formula, symmetry, system, theory, remark, result, experimental value
Nb2AlC MAX phase, -, "Pd_Al, 1 in 8", r²SCAN, -, electronic density of states near the Fermi level (within about 0.4 eV) 0.420 states/eV per atom, -
CoCuAl intermetallic, "P2_1/m, #11", -, rMS-RPBEl, -, electronic density of states near the Fermi level (within about 0.4 eV) 0.511 states/eV per atom; spin polarisation of the electronic states near the Fermi level -45.08 %; largest on-site spin moment 1.631 μ_B, -
titanium silicide (Ti5Si3), "I4/mcm, #140", "V_Ti^{0} (14-fold site), 32-atom cell, Si-rich", LDA, doubtful: it includes the strain energy of another functional's geometry, defect formation enthalpy ΔH_f 2.03 eV, -
Co2FeAl, Fm-3m, "Ru substituting for Co, 25% Ru", LDA, -, electronic density of states near the Fermi level (within about 0.4 eV) 0.548 states/eV per atom; spin polarisation of the electronic states near the Fermi level 0.13 %; cell spin magnetic moment 8.907 μ_B; largest on-site spin moment 2.662 μ_B, -
In2SeS, P-6m2, "P substituting for Se, 25% P", HSE06, -, theoretical largest energy gap near the Fermi level 0.486 eV; theoretical occupied-unoccupied gap 0.000 eV, -
Bi2 Sb2 Se3 Te3, -, "Sb_Te^{0} (3-fold site) in a sheet, 20-atom cell", HSE06, "doubtful: the cells may differ in a second way, such as a distortion that only some of them made, so their differences needn't come from the stated change", theoretical largest energy gap near the Fermi level 0.477 eV; theoretical occupied-unoccupied gap 0.304 eV, -
Y2AuZn5 intermetallic, "P2_1/m, #11", -, r2SCAN+SOC, -, electronic density of states near the Fermi level (within about 0.4 eV) 0.493 states/eV per atom, -
gallium tantalum oxide (GaTaO4), "Pbcn, #60", "(010) surface plane, 11.6 Å film", HSE06, -, theoretical band gap E_g 4.83 eV, "bulk GaTaO4 (P2/c): band gap 4.61 eV (powder, diffuse reflectance)"
strontium platinum arsenide (SrPt2As2), "P2_1/c, #14", "(010) surface plane, 6.7 Å film", mBEEF, -, theoretical band gap E_g 0.00 eV, "bulk SrPt2As2 (CaBe2Ge2 type, P4/nmm): band gap 0 eV (a metal, no gap)"
ZrCoSi, P4/nmm, "(100) surface, 5.6 Å film", r2SCAN+rVV10, -, work function 3.98 eV, -
In2AlN3, I-4m2, "(100) surface, 8.4 Å film", HSE12, -, theoretical lowest direct band-gap energy E_dir 1.892 eV, -
TiVMoPt intermetallic, "F-43m, #216", -, PET-MAD-S 1.6 (machine-learned potential), -, longitudinal sound velocity v_l (polycrystalline) 5.247 km s⁻¹; polycrystalline transverse sound velocity 2.612 km s⁻¹; Debye temperature from elastic wave velocities 355.9 K, -
In4Se3S, -, "Ga substituting for In (site 1 of 4) in a sheet, 25% Ga", HSE06, -, ionization potential 6.48 eV, -
Au3Ag2In2 intermetallic, "P-1, #2", "(001) surface plane, 19.8 Å film", PBEsol, doubtful, electronic density of states near the Fermi level (within about 0.2 eV) 0.342 states/eV per atom, -
Nb2Cu3Al, P63/mmc, "(10-10) surface, 4.3 Å film", r²SCAN, -, γ_surf 2.16 J/m2, -
potassium plutonium chloride (K2PuCl6), "C2/m, #12", -, LC-ωPBE, -, theoretical largest energy gap near the Fermi level 8.940 eV; theoretical occupied-unoccupied gap 8.940 eV; largest on-site spin moment 3.917 μ_B, -